Compound  Symmetry  Method  Result  measured
cubic perovskite CsCdF3  Pm-3m  G0W0 with the Bethe-Salpeter equation (from r2SCAN)  lowest G₀W₀-BSE excitation energy at Q = 0 7.64 eV; calculated exciton binding energy Eb accounted for in the optical band gap 0.85 eV  -
V3Si  P42/n  r2SCAN meta-GGA  G 52 GPa; tensile modulus 143 GPa  V3Si (Pm-3n): Young's modulus = 213 GPa (ultrasonic)
Ni12Cu2Al13Ge2  P-3m1  r2SCAN meta-GGA  volume 12.2 Å^3/atom  -
CuCdAlTe₃  Cm  DD-r2SCANH with spin-orbit coupling  DD-r²SCANH direct–fundamental gap difference Eg,dir − Eg 0.00 eV  -